Calculated properties

formula & space group & system & theory & remark & result & expt. \\
\hline
WS2 & P63/mmc & sheet, 3 layers & DFT (LDA) & - & EA 4.26 eV & WS2 (R3m): electron affinity 3.62 eV (film, 1 layer, inverse photoemission with UPS) \\
MnNbAs2 & P-3m1 & (11-20) surface, 6.8 Å film & DFT-PBEsol & - & ⟨d_NN⟩ 2.480 Å; film thickness measured between the outermost atomic centers 5.702 Å; min. internuclear distance 2.442 Å & - \\
MgPb & No. 166 & (11-20) face, 7.1 Å thick & DFT-PBE & - & density of states within about 0.2 eV of the Fermi energy 0.371 states/eV per atom & - \\
ordered Ba0.5Sr0.5TiO3 & No. 160 & Bi replacing Ti (Bi_{Ti}) (site 2 of 2), 12.5% Bi doping & PBEsol+U & doubtful & total spin moment m_s of the cell 0.407 μ_B; maximum spin magnetic moment on a single atom 0.077 μ_B & - \\